Simulation summary

Li1 O6 Ta2 (space group Cmmm, #65) by r2SCAN meta-GGA => volume 12 Å³ per atom
B2 Ir2 Ru1 Sr1 (space group Cmmm, #65), non-spin-polarized by r2SCAN meta-GGA => volume 14 Å³ per atom
Ho3Ru2Pt (space group P-3m1) by DFT (PBEsol) => volume 19 Å³ per atom
Cl2 Hg1 (space group Pnma, #62) by HSE06+D3 => volume 27 Å³ per atom; vs experiment: volume = 27.37 Å³/atom (diffraction)